DFT results

formula & symmetry & system & functional & remark & result & experimental value \\
\hline
chalcopyrite silver gallium telluride & - & - & DFT (PBE) & - & calculated bandgap energy 0.18 eV & band gap = 1.32 eV (chalcopyrite, 300 K) \\
Ga$_{3}$In$_{9}$S$_{5}$Se$_{6}$Te & No. 157 & -1% equibiaxial strain in (0001) & PBE+D3(BJ) & - & electron effective mass m* 0.12 m_0 & - \\
Cl$_{2}$HfP$_{2}$Pt & No. 10 & - & RPBE & - & near-Fermi-level density of states (DOS, window half-width ≈ 0.2 eV) 0.262 states/eV per atom & - \\
NaCrO$_{2}$ (sodium chromite) & No. 12 & - & DFT (PBE) & - & mean atomic volume 10.4 Å³ per atom & - \\
BiSbSe3 & R3m & - & PBE+D3(BJ) & without LO-TO splitting & maximum zone-center phonon frequency (no LO-TO splitting) 193 cm⁻¹ & - \\
B2Al2N3P & Pmm2 & - & DFT (LDA) & - & enthalpy of formation -0.85 eV/atom & - \\
SnS2 & - & sheet, +3% biaxial strain in its plane & TPSS & - & electron affinity (EA) 5.31 eV & - \\
ordered In$_{0.2}$Al$_{0.8}$P & No. 160 & - & DFT (PBEsol) & - & mean atomic volume 21.7 Å³ per atom & - \\
ordered In$_{0.5}$Ga$_{0.5}$S & No. 187 & uniaxial strain ε = -2.25% along [1-100] & PBE+D3(BJ) & - & electron effective mass m* 0.17 m_0 & - \\
In4PAs3 & P-43m & +0.8% uniaxial strain along [111] & GFN1-xTB (tight binding) & - & lowest zone-centre optic mode frequency (negative when imaginary) 19.82 cm⁻¹ & - \\
GeMg$_{2}$O$_{6}$Zr & No. 25 & - & PBE0 & - & calculated bandgap energy 4.61 eV & - \\
ordered TaW$_{0.5}$Mo$_{1.5}$ & No. 38 & under +2.25% shear between [001] and [100] & DFT (r2SCAN) & - & ⟨d$_{NN}$⟩ 2.695 Å; d$_{min}$(Ta–first shell) 2.748 Å; distance from tantalum to the furthest atom in its first coordination sphere 2.819 Å & - \\
CdHgSeTe & No. 25 & - & PBEsol+SOC & - & mean atomic volume 31.4 Å³ per atom & - \\
In2Te3 & - & sheet, +1.5% biaxial strain in its plane & DFT (LDA) & - & WF 5.59 eV & - \\
Na2MoO4 & Fd-3m & -0.5% uniaxial strain along [001] & HSE06@PBE & - & calculated bandgap energy 6.34 eV & unstrained Na2MoO4 (Fd-3m): optical gap = 4.57 eV (absorption edge from [F(R)hv]^2 plot, UV-Vis diffuse reflectance) \\
AsPbSe & - & nanosheet & DFT (r2SCAN) & - & electron affinity (EA) 5.01 eV & - \\
In2PAs & P3m1 & - & DFT (PBEsol) & - & mean atomic volume 26.6 Å³ per atom & - \\
ordered Sn$_{0.5}$Ge$_{0.5}$C$_{7}$ & No. 115 & (001) biaxial strain, ε$_{∥}$ = +1%, ε$_{⊥}$ = 0 & DFT (PBE) & - & static dielectric constant ε$_{0}$ 8.0 & - \\
In2Ga2PAs3 & R3m & - & DFT (PBE) & - & enthalpy of formation -0.28 eV/atom & - \\
nantokite (copper(I) chloride) & - & (110) biaxial strain, ε$_{∥}$ = +1.5%, ε$_{⊥}$ = 0 & DFT (PBE) & - & ΔE vs. the undeformed cell 2.432 meV/atom; average in-plane normal stress (+ tensile, − compressive) 1.515 GPa & - \\
D019 Ti3Ga & P63/mmc & - & DFT (r2SCAN) & - & mean atomic volume 16.2 Å³ per atom & volume = 16.54 Å³/atom (diffraction) \\
tetragonal cesium superoxide & - & (001) biaxial strain, ε$_{∥}$ = -3.6%, ε$_{⊥}$ = 0 & DFT (LDA) & without LO-TO splitting & maximum zone-center phonon frequency (no LO-TO splitting) 1204 cm⁻¹ & unstrained CsO2 (I4/mmm): highest zone-centre phonon = 1134 cm⁻¹ (powder, 295 K, Raman) \\
TaNbC & P3m1 & - & PET-OMat-S (machine-learned potential) & - & mean atomic volume 14.1 Å³ per atom & - \\
MoAsBr & R3m & - & r2SCAN+rVV10 & without LO-TO splitting & maximum zone-center phonon frequency (no LO-TO splitting) 315 cm⁻¹ & - \\